1. kappa-Fe3AlC (Pm-3m): PBEsol volume 10.4 Å³/atom
2. GaAl2 (P-3m1): PBE lattice constant a 2.892 Å, lattice constant c 7.083 Å, density 4.004 g/cm³, mean distance to the nearest neighbour 2.871 Å, shortest distance from Ga to its first shell of neighbours 2.892 Å, longest distance from Ga to its first shell of neighbours 2.907 Å
3. high-temperature clinopyroxene LiCrSi2O6, ferromagnetic (001) planes stacked antiferromagnetically: PBE+U (remark: doubtful: it includes the strain energy of another functional's geometry) energy relative to the ferromagnetic start 2.14 meV per Cr atom
4. ScSi2TaO8 (I-4m2): PBEsol lowest optical phonon at the zone centre (negative if imaginary) 134.3 cm⁻¹, mean electronic relative permittivity 4.393, long-wavelength refractive index (mean over directions) 2.096, birefringence (extraordinary less ordinary index) 0.062
5. TlSe-type InGaSe2 (I4/mcm), -1.5% biaxial strain in the (100) plane: PET-OMAD-S (machine-learned potential) energy relative to the unstrained cell 2.355 meV/atom, mean in-plane stress, positive in tension -1.076 GPa
6. AlYO3 (P3m1): PBEsol calculated band gap 2.85 eV
7. CdZnSSe (R3m), +1% (0001) biaxial strain: PET-OMat-S (machine-learned potential) (remark: without LO-TO splitting) highest zone-center phonon 259 cm-1
8. BaSrTiSnO6 (Pmmm): rigid-ion Morse (force field) (remark: without LO-TO splitting) highest zone-center phonon 751 cm-1
9. MnCoAgSn (F-43m), under uniaxial strain of -0.8% in the [111] direction: PBEsol calculated band gap 0.00 eV
10. Ti2Nb3CrN6 (P3m1), -2% uniaxial strain along [11-20]: PBEsol mean transverse strain 0.630 %
11. Al3PAs2 (P3m1), cell parameters taken from Ga3PAs2: PET-OMat-S (machine-learned potential) elastic constant C44 36.83 GPa, Poisson's ratio (Hill average) 0.249, longitudinal speed of sound in a polycrystal 6.268 km/s, transverse speed of sound in a polycrystal 3.621 km/s, elastic Debye temperature 422.0 K
12. SnReSe4 (P3m1): rev-vdW-DF2 lattice constant a 3.691 Å, lattice constant c 11.97 Å, density 7.299 g/cm³, mean distance to the nearest neighbour 2.631 Å, shortest distance from Sn to its first shell of neighbours 2.697 Å, longest distance from Sn to its first shell of neighbours 2.703 Å
13. Ga2AlBAs4 (Pm), +1.5% [100] uniaxial strain, lateral dimensions fixed: MACE-MPA-0 (machine-learned potential) energy relative to the unstrained cell 1.724 meV/atom, uniaxial stress, positive in tension 1.730 GPa
14. alpha-NiS (P63/mmc): PBE density of states within about 0.2 eV of the Fermi level 0.665 states/eV per atom, mean Fermi velocity 3.321 10⁵ m/s
15. wurtzite LiF (P63mc), external pressure of 6 GPa: PBE (remark: doubtful: it includes the strain energy of another functional's geometry) enthalpy relative to the rocksalt structure 47.58 meV/atom
16. GaSc3N4 (Pmm2), external pressure of 8 GPa: PBE static dielectric constant 76.1
17. Hf4Al2CN (P-3m1), +1.5% (0001) biaxial strain: LDA density of states within about 0.2 eV of the Fermi level 0.341 states/eV per atom, energy relative to the unstrained cell 6.178 meV/atom, mean in-plane stress, positive in tension 4.343 GPa
18. cubic BaTiO3, external pressure of 4 GPa: r2SCAN calculated smallest direct gap 2.310 eV [experiment: BaTiO3 (Pm-3m) at ambient pressure: band gap = 3.41 eV (thermal gap from high-temperature equilibrium conductivity (above 600 C), conductivity minimum vs PO2)]
19. LiPb2O6I (Fm-3m), -3% (111) biaxial strain: HSE06@PBE calculated smallest direct gap 4.085 eV
20. HfTaSi (Pnma): PBEsol density 12.46 g/cm³, mean distance to the nearest neighbour 2.628 Å, lattice constant a 6.914 Å, lattice constant b 3.572 Å, lattice constant c 8.362 Å, mean distance from the Ta site to its 6 nearest neighbours 2.668 Å
21. TiFe (Pm-3m), +3.6% biaxial strain in the (001) plane: r2SCAN volume 13.4 Å³/atom [experiment: unstrained TiFe (Pm-3m): volume = 13.18 Å³/atom (diffraction)]
22. NbZrSi2O8 (I-4m2), +3% (110) biaxial strain, out-of-plane dimension fixed: PET-OMAD-S (machine-learned potential) energy relative to the unstrained cell 29.37 meV/atom, mean in-plane stress, positive in tension 13.73 GPa
23. Ce2SbBi (R-3m): PET-OMat-S (machine-learned potential) volume 35.1 Å³/atom
24. rhombohedral In2O3, [1-100], [0001] shear strain component = +3%: PBEsol lowest optical phonon at the zone centre (negative if imaginary) 120.8 cm⁻¹